InAlP2 (I-42d) (on the r2SCAN structure) was studied in G0W0 from r2SCAN, plus r2SCAN's shift by spin-orbit coupling, where its calculated band gap equals 2.55 eV. Experimentally, In0.5Al0.5P (zincblende random alloy, F-43m) has a smallest direct gap of 2.6 eV (film, low-temperature optical absorption).